Zr2CSe MAX phase (P63/mmc): calculated and measured properties

Lattice constant c: calculated: r2SCAN 12.58 Å | experiment: 12.518 Å (211 MAX phase, hexagonal, powder, XRD Rietveld refinement); 12.514 Å (303 K, powder X-ray diffraction)
Band gap: calculated: LDA (VWN) 0.00 eV; PBEsol 0.00 eV; r2SCAN 0.00 eV; LDA 0.00 eV; rSCAN 0.00 eV; TPSS 0.00 eV; r²SCAN+rVV10 0.00 eV | experiment: 0 eV (211 MAX phase, hexagonal, metallic, no gap)
Lattice constant a: calculated: r2SCAN 3.482 Å | experiment: 3.46 Å (303 K, powder X-ray diffraction); 3.462 Å (211 MAX phase, hexagonal, powder, XRD Rietveld refinement)